DFT results

Calculations on trigonal Ga3AlIn2N6 (space group #157) with GFN1-xTB (tight binding) (remark: without LO-TO splitting) yield a top zone-centre optical mode of 521 cm-1.
With PBE, we obtain for cubic MgAl2 (space group #227) (+1.5% (001) biaxial strain, out-of-plane dimension fixed) (remark: without LO-TO splitting) a top zone-centre optical mode of 417 cm-1.
Calculations on tetragonal LiInO2 (space group #123) (pressurized to 15 GPa) with vdW-DF2 (remark: without LO-TO splitting) yield a top zone-centre optical mode of 676 cm-1.
With Stillinger-Weber (force field), we obtain for trigonal Cd3SSeTe (space group #156) ((0001)-plane biaxial strain: +1.5%) (remark: without LO-TO splitting) a top zone-centre optical mode of 342 cm-1.
In experiments on unstrained Sn (β-Sn, I41/amd), the highest zone-centre phonon is 132.5 cm⁻¹ (Γ5 mode, neutron scattering). Calculations on beta-Sn (space group I41/amd) (-1.6% uniaxial strain along [110]) with PBE (remark: without LO-TO splitting) yield a top zone-centre optical mode of 125 cm-1.
Calculations on orthorhombic Ga2AlAs3 (space group #44) (under uniaxial strain of +3% in the [010] direction, other dimensions fixed) with PBEsol (remark: without LO-TO splitting) yield a top zone-centre optical mode of 341 cm-1.
With PET-OMat-S (machine-learned potential), we obtain for tetragonal Ti2W2VN5 (space group #107) (remark: without LO-TO splitting) a top zone-centre optical mode of 678 cm-1.
When ZnGeN2 (Pna21) is measured, the highest zone-centre phonon is 785.9 cm⁻¹ (single crystal, polarized micro-Raman). With LDA, we obtain for hexagonal ZnGeN2 (space group #187) (remark: doubtful: it relaxed to a cell whose proportions differ from the given one's by over 8%; without LO-TO splitting) a top zone-centre optical mode of 637 cm-1.
With PET-OMAD-S (machine-learned potential), we obtain for CsKGe2Br6 (space group Pm) (remark: without LO-TO splitting) a top zone-centre optical mode of 215 cm-1.
Calculations on trigonal Ga3PAs2 (space group #156) ((0001)-plane biaxial strain: +1%) with GFN1-xTB (tight binding) (remark: without LO-TO splitting) yield a top zone-centre optical mode of 311 cm-1.
Calculations on trigonal Ga2AsSb (space group #156) (same cell size and shape as In2AsSb) with PET-MAD-S 1.6 (machine-learned potential) (remark: without LO-TO splitting) yield a top zone-centre optical mode of 193 cm-1.
With PET-OMAD-S (machine-learned potential), we obtain for Mo6IrAu (space group Pm-3) (remark: without LO-TO splitting) a top zone-centre optical mode of 242 cm-1.
Calculations on trigonal CdZnS2 (space group #156) (+2% (0001) biaxial strain, out-of-plane dimension fixed) with PBEsol (remark: without LO-TO splitting) yield a top zone-centre optical mode of 310 cm-1.
With r2SCAN, we obtain for tetragonal YCoGa5 (space group #123) (pressurized to 6 GPa) (remark: without LO-TO splitting) a top zone-centre optical mode of 286 cm-1.
With MACE-MPA-0 (machine-learned potential), we obtain for tetragonal HfTa2C3 (space group #139) (remark: without LO-TO splitting) a top zone-centre optical mode of 640 cm-1.
Calculations on orthorhombic TiMoCo2Al4 (space group #25) with MACE-MPA-0 (machine-learned potential) (remark: without LO-TO splitting) yield a top zone-centre optical mode of 360 cm-1.
Calculations on half-Heusler LuPtBi with PBE (remark: without LO-TO splitting) yield a top zone-centre optical mode of 130 cm-1.
With PBEsol, we obtain for MgCu2-type ScAl2 (remark: without LO-TO splitting) a top zone-centre optical mode of 474 cm-1.
In experiments on unstrained PbTiO3 (tetragonal, P4mm), the highest zone-centre phonon is 794 cm⁻¹ (single crystal, A1(LO3) mode, Raman). With PBE, we obtain for tetragonal PbTiO3 (under uniaxial strain of +1.6% in the [001] direction, other dimensions fixed) (remark: without LO-TO splitting) a top zone-centre optical mode of 756 cm-1.
With PET-OMAD-S (machine-learned potential), we obtain for a two-dimensional crystal of PtSe2 (remark: without LO-TO splitting) a top zone-centre optical mode of 237 cm-1.
Calculations on a sheet of CdF2 (+1.6% uniaxial strain along a shortest lattice vector) with PET-OMat-S (machine-learned potential) (remark: without LO-TO splitting) yield a top zone-centre optical mode of 292 cm-1.
With AM05, we obtain for cubic ZrN (remark: without LO-TO splitting) a top zone-centre optical mode of 497 cm-1.
With PET-OMat-S (machine-learned potential), we obtain for cubic FeRu (space group #221) (remark: not the ground state; without LO-TO splitting) a top zone-centre optical mode of 201 cm-1.
With PET-OMAD-S (machine-learned potential), we obtain for wurtzite CdSe ((0001)-plane biaxial strain: -2.4%) (remark: without LO-TO splitting) a top zone-centre optical mode of 190 cm-1.